DFT results

[revTPSS] SnSe2O6 (space group P21/c), (100) biaxial strain, ε = -1.2%: calculated band gap = 3.66 eV
[TASK] Ag2HSeI (space group P21/m): calculated band gap = 1.69 eV
[HSE] Rb2PbCd2Se4 (space group C2/m): calculated band gap = 2.04 eV
[HISS] 2H-InAs: calculated band gap = 0.87 eV; vs experiment: InAs (wurtzite, P63mc): band gap 0.48 eV (nanostructure, 10 K, polarized photocurrent spectroscopy)